1. SnSi$_2$CGe$_2$ (Cm), Bi substitutional on Sn (next to 2 C), dopant: Bi, 16.7%: r²SCAN density of states within about 0.4 eV of the Fermi level 0.156 states/eV per atom
2. ZnS (zinc sulfide) (R3m), (11$\bar{2}$0) slab, 5.8 Å thick film: PET-MAD-S 1.6 (machine-learned potential) surface energy 0.6 J/m2
3. Ga$_2$SeS (P3m1), 2D slab, 1 layer thick: PBE+D3(BJ) hole mass (harmonic mean over directions) 2.812 m_e
4. Pt (platinum), (111) slab, ca. 14 Å thick: PBEsol work function 5.9 eV
5. Pt$_4$Se$_5$Te$_3$ (P3m1), neutral Te antisite on the Pt site (site 1 of 4), 36 atoms per supercell: PBE (remark: doubtful: the average over energy may be far from the value at the Fermi level itself, and can even change the other way) density of states within about 0.4 eV of the Fermi level 0.339 states/eV per atom
6. Si$_2$Sb$_3$AsO$_{14}$ (P3): r²SCAN density 4.224 g/cm³, mean distance to the nearest neighbour 1.775 Å, lattice constant a 4.998 Å, lattice constant c 13.09 Å, mean distance from Sb to its 4 nearest neighbours 1.874 Å, mean distance from As to its 4 nearest neighbours 1.700 Å
7. Sn$_2$S$_3$Se (Cm), neutral Se vacancy (site 2 of 2), 24 atoms per supercell: LDA calculated widest gap near the Fermi level 0.479 eV, calculated gap between filled and empty levels 0.479 eV
8. WTiGe$_2$Si$_2$ (F222): PBE (remark: doubtful: it includes the strain energy of another functional's geometry) formation energy -0.2 eV/atom
9. PtSnS$_4$ (Imma), (110) slab, 10.2 Å thick film: PBE0@PBE electron affinity 4.8 eV
10. Al$_8$P$_4$SbAs$_3$ (R3m): SevenNet-l3i5 (machine-learned potential) elastic constant C44 28.72 GPa, highest zone-centre vibration of the computed cell 389.4 cm⁻¹, energy of mixing from Al2PAs and Al2PSb in the R3m structure 13.18 meV/atom
11. chalcopyrite silver gallium sulfide, (110) slab, 6.1 Å thick film: SCAN (remark: doubtful: it includes the strain energy of another functional's geometry) surface energy 0.5 J/m2
12. AlN (aluminum nitride): PBE volume 11 Å³/atom [experiment: volume = 10.43 Å³/atom (diffraction)]
13. ZnPb$_2$O$_3$ (P4mm), Al substitutional on Zn (site 1 of 2), substituted fraction x = 1/4: r²SCAN (remark: doubtful) net spin moment of the cell 0.982 μB, largest spin moment on one atom 0.048 μB
14. Ni$_4$CaSrAs$_4$ (C2/m): PBEsol shortest distance between two atoms 2.325 Å
15. CuNi$_3$Co$_2$ (Cm): rSCAN (remark: doubtful: it includes the strain energy of another functional's geometry) formation energy 0.0 eV/atom
16. wurtzite cadmium sulfide, (11$\bar{2}$0) slab, 6.3 Å thick film: PW91 electron affinity 4.0 eV [experiment: CdS (P63mc): electron affinity = 4.5 eV (n-type)]